Calculated properties

PET-OMat-S (machine-learned potential) run on cubic IrCu7 in Fm-3m finished: bulk modulus K = 166 GPa
hybrid DFT (HSE06) run on Rb2CdF4 in I4/mmm finished: theoretical minimum direct energy gap = 6.961 eV
DFT (r2SCAN) run on trigonal Zr2Nb2CN in P3m1 finished: cell volume per atom = 15.2 Å³ per atom
hybrid DFT (HSE06) run on FeGa2Te4 in P-42m, -1.2% uniaxial strain along [001] (remark: not the ground state) finished: theoretical Eg = 0.90 eV
DFT (r2SCAN) run on rhombohedral ordered In0.75Ga0.25P0.25Sb0.75 in R3m, at 2 GPa finished: DOS near EF (about ±0.2 eV) = 0.028 states/eV per atom
hybrid DFT (HSE06) run on Ra2ZnSeO6 in Fm-3m, on the lattice of Ra2ZnTeO6 (remark: doubtful) finished: theoretical Eg = 0.71 eV
rev-vdW-DF2 run on monoclinic Pb2PtS6 in C2/m (remark: without LO-TO splitting) finished: highest optical phonon frequency at Γ = 319 cm^-1
EAM (force field) run on tetragonal ZrWFe2 in P4/mmm finished: cell volume per atom = 14.4 Å³ per atom
PET-OMat-S (machine-learned potential) run on cubic YPd4Ag in F-43m finished: GH = 45.29 GPa, E_Hill = 120.9 GPa, single-crystal elastic constant C11 = 169.3 GPa, single-crystal elastic constant C12 = 98.52 GPa, single-crystal elastic constant C44 = 53.43 GPa, Poisson's ratio νH in the Hill approximation = 0.335
hybrid DFT (HSE06) run on tetragonal Be2SnPbSb4 in I-4 finished: cell volume per atom = 28.4 Å³ per atom
hybrid DFT (HSE06) run on cubic ScMoCr4 in F-43m finished: theoretical Eg = 0.00 eV
vdW-DF2 run on tetragonal La6InAgZn4 in I4/mmm finished: cell volume per atom = 30.2 Å³ per atom
DSH run on Rh2O3(II)-type gallium oxide, (010) in-plane biaxial strain of +1% finished: theoretical minimum direct energy gap = 5.531 eV; vs measured: unstrained Ga2O3 (β, C2/m): smallest direct gap 4.9 eV (ARPES)
DFT (PBEsol) run on orthorhombic Cd3S2Se in Cmc2_1 finished: density ρ = 5.154 g/cc, lattice constant c = 6.810 Å, mean distance between the cadmium site and the 4 closest atoms = 2.560 Å
HSE06+D3(BJ) run on monoclinic Zr3Se2SH3Cl3 in Cm finished: bulk modulus K = 53 GPa
DFT (PBEsol) run on infinite-layer SrCuO2 (remark: without LO-TO splitting) finished: highest optical phonon frequency at Γ = 519 cm^-1; vs measured: SrCuO2 (Cmcm): highest zone-centre phonon 580 cm⁻¹ (single crystal, polarized far-infrared reflectivity fit)